Calculations on Sr2CrNbO6 (C2/m, no. 12) with HSE06 (remark: not the ground state) yield a theoretical bandgap energy of 3.30 eV. Experiment gives Sr2CrNbO6 (Fm-3m) a band gap of 2.36 eV (diffuse reflectance).